First-principles data

L21 Cu2MnIn / vdW-DF3-opt2 / magnetic moment per atom: 0.9 μB/atom [experiment: saturation moment per atom 1 μB (moment per Mn)]
spherocobaltite (cobalt(II) carbonate) / r2SCANh (remark: in its own antiferromagnetic order) / magnetic moment per atom: 0.0 μB/atom